{"formula": "Ga4Te2SeS", "case": "sheet, -1.2% biaxial strain in its plane", "xc": "DFT (LDA)", "remark": "doubtful", "VBM depth below vacuum [eV]": 5.51}
{"formula": "Hf2WTiO8", "sg": "Pm, monoclinic", "xc": "DFT-r2SCAN", "remark": "doubtful: it includes the strain energy of another functional's geometry", "ΔE_f [eV per atom]": -3.21}
{"formula": "InAlO3", "sg": "R3c, rhombohedral", "case": "+2.25% biaxial strain in the (0001) plane, other dimensions held", "xc": "HSE06@PBE", "calculated direct gap E_g,dir [eV]": 3.733}
{"formula": "Cu2BaGeO4", "sg": "P-3m1, trigonal", "xc": "DFT-PBE", "net spin moment [μ_B/atom]": 0.07}
{"formula": "MgCd5O6", "sg": "P31m, trigonal", "xc": "DFT-PBEsol", "ΔE_f [eV per atom]": -1.28}
{"formula": "Zr2N2O", "sg": "I4/mmm, tetragonal", "xc": "DFT-PBE", "cell volume per atom [Å3/atom]": 17.9}
{"formula": "Li3Pb", "sg": "Fm-3m, cubic", "xc": "DFT-PBEsol", "cell volume per atom [Å3/atom]": 18.1, "expt.": "volume = 18.69 Å³/atom (diffraction)"}
{"formula": "Ba3P4", "sg": "Fdd2, orthorhombic", "xc": "DFT-PBE", "calculated VBM–CBM gap [eV]": 0.50}
{"formula": "CuAu-ordered InGaSb2", "sg": "P-4m2, tetragonal", "case": "+1.8% shear strain between [110] and [001]", "xc": "CHGNet 0.3.0 (machine-learned potential)", "remark": "without LO-TO splitting", "maximum zone-center phonon frequency (no LO-TO splitting) [cm^-1]": 130}
{"formula": "SiGeN2O", "sg": "Cc", "case": "-2% uniaxial strain along [100]", "xc": "DFT-PBE", "conduction-band effective mass [m_0]": 0.43}
{"formula": "Sr2HfFeO6", "sg": "Fm-3m, cubic", "xc": "LAK", "cell volume per atom [Å3/atom]": 12.4}
{"formula": "wurtzite GaP", "sg": "P63mc, hexagonal", "xc": "DFT-PBEsol", "hole effective mass (harmonic mean over directions) [m_0]": 0.257, "expt.": "GaP (phase not stated): hole mass = 0.6 m_e (4 K)"}